Computed values

Within DFT (r2SCAN), 2H delafossite copper gallium oxide is found to have a Hill shear modulus of 66.47 GPa, an isotropic Young's modulus in the Voigt–Reuss–Hill (VRH) scheme of 177.0 GPa, a C<sub>11</sub> of 260.9 GPa, a C<sub>12</sub> of 92.52 GPa and a C<sub>13</sub> of 106.5 GPa.
Within PET-OMAD-S (machine-learned potential), In<sub>3</sub>GaNSb<sub>3</sub> (Pmm2, orthorhombic) is found to have a Hill shear modulus of 20.27 GPa and an isotropic Young's modulus in the Voigt–Reuss–Hill (VRH) scheme of 54.28 GPa.
Within PET-MAD-S 1.6 (machine-learned potential), LiGa2 (P6/mmm) is found to have a Hill shear modulus of 27.07 GPa, an isotropic Young's modulus in the Voigt–Reuss–Hill (VRH) scheme of 68.62 GPa, a C<sub>11</sub> of 132.7 GPa, a C<sub>12</sub> of 37.69 GPa, a C<sub>13</sub> of 24.84 GPa and a C<sub>33</sub> of 52.07 GPa.
Within PBE+D3(BJ), ordered GaTe<sub>0.5</sub>Se<sub>0.5</sub> (R3m, rhombohedral) is found to have a Hill shear modulus of 18.81 GPa, an isotropic Young's modulus in the Voigt–Reuss–Hill (VRH) scheme of 46.42 GPa, a C<sub>11</sub> of 81.04 GPa, a C<sub>12</sub> of 20.39 GPa and a C<sub>13</sub> of 12.26 GPa.
TiTaMo4 (Amm2) was studied in EAM (force field), where its Hill shear modulus equals 97.24 GPa and its isotropic Young's modulus in the Voigt–Reuss–Hill (VRH) scheme equals 253.9 GPa.
Within MACE-MPA-0 (machine-learned potential), MnNi3Al2 (I4/mmm) (I4/mmm order with 67% unlike pairs) is found to have a Hill shear modulus of 53.14 GPa, an isotropic Young's modulus in the Voigt–Reuss–Hill (VRH) scheme of 143.3 GPa, a max. Γ phonon freq. (computed cell) of 341.2 cm^-1, a relative energy E<sub>rel</sub> (reference: P4/mmm ordering) of -31.28 meV atom⁻¹, a Voigt-Reuss-Hill Poisson ratio ν<sub>VRH</sub> of 0.348 and a polycrystalline longitudinal sound velocity of 5.934 km/s.
Within PBE+D3, ordered GaSb<sub>0.25</sub>As<sub>0.75</sub> (P-43m, cubic) (on the lattice of In4SbAs3) (remark: doubtful: the k-mesh, or the interpolation on it, may be too coarse) is found to have a Hill shear modulus of 25.16 GPa, an isotropic Young's modulus in the Voigt–Reuss–Hill (VRH) scheme of 51.70 GPa, a C<sub>11</sub> of 45.45 GPa, a C<sub>12</sub> of 4.64 GPa, a C<sub>44</sub> of 28.94 GPa and a Voigt-Reuss-Hill Poisson ratio ν<sub>VRH</sub> of 0.028.
Within PET-OMAD-S (machine-learned potential), cubic K3Sb (Fm-3m) is found to have a Hill shear modulus of 6.77 GPa, an isotropic Young's modulus in the Voigt–Reuss–Hill (VRH) scheme of 17.39 GPa, a C<sub>11</sub> of 15.91 GPa, a C<sub>12</sub> of 12.13 GPa and a C<sub>44</sub> of 14.71 GPa.
Sr2HfGeO6 (Fm-3m) was studied in DFT-PBE, where its Hill shear modulus equals 102.3 GPa, its isotropic Young's modulus in the Voigt–Reuss–Hill (VRH) scheme equals 255.6 GPa, its C<sub>11</sub> equals 312.6 GPa, its C<sub>12</sub> equals 98.64 GPa and its C<sub>44</sub> equals 99.32 GPa.
Within MACE-MPA-0 (machine-learned potential), GaAlSb2 (P3m1) is found to have a Hill shear modulus of 25.70 GPa, an isotropic Young's modulus in the Voigt–Reuss–Hill (VRH) scheme of 66.03 GPa, a C<sub>11</sub> of 87.13 GPa, a C<sub>12</sub> of 38.02 GPa, a C<sub>13</sub> of 27.48 GPa and a C<sub>33</sub> of 99.04 GPa.
Within MACE-MPA-0 (machine-learned potential), Sr<sub>2</sub>HfTaO<sub>6</sub> (P4/mmm, tetragonal) is found to have a Hill shear modulus of 78.34 GPa, an isotropic Young's modulus in the Voigt–Reuss–Hill (VRH) scheme of 202.7 GPa, a C<sub>11</sub> of 261.1 GPa, a C<sub>12</sub> of 142.4 GPa, a C<sub>13</sub> of 85.29 GPa and a C<sub>33</sub> of 324.9 GPa.
Within PET-MAD-S 1.6 (machine-learned potential), ordered Sn<sub>0.1</sub>Si<sub>0.4</sub>Ge<sub>0.5</sub> (I-4, tetragonal) is found to have a Hill shear modulus of 42.63 GPa, an isotropic Young's modulus in the Voigt–Reuss–Hill (VRH) scheme of 106.8 GPa, a C<sub>11</sub> of 120.5 GPa, a C<sub>12</sub> of 43.80 GPa, a C<sub>13</sub> of 51.22 GPa and a C<sub>33</sub> of 114.9 GPa.
Within SevenNet-0 (machine-learned potential), Ta3Co3Ge2Si (P-6) is found to have a Hill shear modulus of 41.88 GPa, an isotropic Young's modulus in the Voigt–Reuss–Hill (VRH) scheme of 116.8 GPa, a C<sub>11</sub> of 223.3 GPa, a C<sub>12</sub> of 153.2 GPa, a C<sub>13</sub> of 168.4 GPa and a C<sub>33</sub> of 234.8 GPa.
Within PBE+D3(BJ), ZrSSe (P3m1, trigonal) is found to have a Hill shear modulus of 26.89 GPa, an isotropic Young's modulus in the Voigt–Reuss–Hill (VRH) scheme of 65.26 GPa, a C<sub>12</sub> of 25.26 GPa, a C<sub>13</sub> of 9.39 GPa and a C<sub>33</sub> of 47.32 GPa.
Within DFT (LDA), h-ScN (P63/mmc) is found to have a Hill shear modulus of 73.51 GPa, an isotropic Young's modulus in the Voigt–Reuss–Hill (VRH) scheme of 194.4 GPa and a Voigt-Reuss-Hill Poisson ratio ν<sub>VRH</sub> of 0.322.
YMn2Ge2C (P4/mmm) was studied in MACE-MPA-0 (machine-learned potential), where its Hill shear modulus equals 72.90 GPa, its isotropic Young's modulus in the Voigt–Reuss–Hill (VRH) scheme equals 187.1 GPa, its C<sub>11</sub> equals 270.3 GPa, its C<sub>12</sub> equals 97.89 GPa, its C<sub>13</sub> equals 86.04 GPa and its C<sub>33</sub> equals 220.6 GPa.
CuPt-ordered GaP<sub>0.5</sub>As<sub>0.5</sub> (R3m, rhombohedral) (on the lattice of Al2PAs) was studied in DFT-PBEsol, where its Hill shear modulus equals 47.35 GPa, its isotropic Young's modulus in the Voigt–Reuss–Hill (VRH) scheme equals 116.6 GPa, its C<sub>11</sub> equals 143.3 GPa, its C<sub>12</sub> equals 41.20 GPa and its C<sub>13</sub> equals 32.41 GPa.
ordered AlAs<sub>0.5</sub>Sb<sub>0.5</sub> (P3m1, trigonal) was studied in PET-OMat-S+D3(BJ) (machine-learned potential), where its Hill shear modulus equals 31.48 GPa, its isotropic Young's modulus in the Voigt–Reuss–Hill (VRH) scheme equals 80.74 GPa, its C<sub>11</sub> equals 106.4 GPa, its C<sub>12</sub> equals 44.12 GPa, its C<sub>13</sub> equals 32.06 GPa and its C<sub>33</sub> equals 128.0 GPa.
MnFe<sub>2</sub>Co<sub>2</sub> (Fmmm, orthorhombic) was studied in MEAM (force field) (remark: doubtful: it relaxed to a cell whose proportions differ from the given one's by over 8%), where its Hill shear modulus equals 43.61 GPa, its isotropic Young's modulus in the Voigt–Reuss–Hill (VRH) scheme equals 121.4 GPa, its Voigt-Reuss-Hill Poisson ratio ν<sub>VRH</sub> equals 0.392, its polycrystalline longitudinal sound velocity equals 5.452 km/s, its isotropic aggregate V<sub>S</sub> equals 2.302 km/s and its θ<sub>D</sub> from elastic constants equals 343.5 K.
fcc iridium (Fm-3m, cubic) was studied in GFN1-xTB (tight binding), where its Hill shear modulus equals 110.5 GPa, its isotropic Young's modulus in the Voigt–Reuss–Hill (VRH) scheme equals 282.6 GPa, its C<sub>11</sub> equals 352.9 GPa, its C<sub>12</sub> equals 142.8 GPa, its C<sub>44</sub> equals 114.3 GPa and its Voigt-Reuss-Hill Poisson ratio ν<sub>VRH</sub> equals 0.279. As measured, it has a shear modulus of 214 GPa, a Young's modulus of 538 GPa (fcc, 298 K), a C11 of 580 GPa (fcc, 298 K), a C12 of 242 GPa (single crystal, 300 K), a C44 of 270 GPa (0 K) and a Poisson's ratio of 0.26.
Within PET-OMat-S (machine-learned potential), Sc<sub>2</sub>AlN<sub>3</sub> (P-3m1, trigonal) (on the lattice of Sc2GaN3) is found to have a Hill shear modulus of 112.4 GPa, an isotropic Young's modulus in the Voigt–Reuss–Hill (VRH) scheme of 277.1 GPa, a C<sub>11</sub> of 356.6 GPa, a C<sub>12</sub> of 99.12 GPa, a C<sub>13</sub> of 62.97 GPa and a C<sub>33</sub> of 392.0 GPa.
GeSn<sub>2</sub>SSe<sub>2</sub> (P3m1, trigonal) was studied in DFT-PBEsol, where its Hill shear modulus equals 27.46 GPa, its isotropic Young's modulus in the Voigt–Reuss–Hill (VRH) scheme equals 69.33 GPa, its C<sub>11</sub> equals 98.62 GPa, its C<sub>12</sub> equals 26.39 GPa, its C<sub>13</sub> equals 34.52 GPa and its C<sub>33</sub> equals 58.74 GPa.
RbBaI<sub>3</sub> (Pnma, orthorhombic) was studied in PET-OMAD-S+D3(BJ) (machine-learned potential), where its Hill shear modulus equals 7.02 GPa, its isotropic Young's modulus in the Voigt–Reuss–Hill (VRH) scheme equals 18.27 GPa, its Voigt-Reuss-Hill Poisson ratio ν<sub>VRH</sub> equals 0.302, its polycrystalline longitudinal sound velocity equals 2.260 km/s, its isotropic aggregate V<sub>S</sub> equals 1.204 km/s and its θ<sub>D</sub> from elastic constants equals 115.8 K.
Within SevenNet-0 (machine-learned potential), MnNi<sub>2</sub>Sb (P6<sub>3</sub>/mmc, hexagonal) is found to have a Hill shear modulus of 4.92 GPa, an isotropic Young's modulus in the Voigt–Reuss–Hill (VRH) scheme of 14.55 GPa, a C<sub>11</sub> of 149.8 GPa, a C<sub>12</sub> of 147.6 GPa, a C<sub>13</sub> of 95.68 GPa and a C<sub>33</sub> of 125.6 GPa.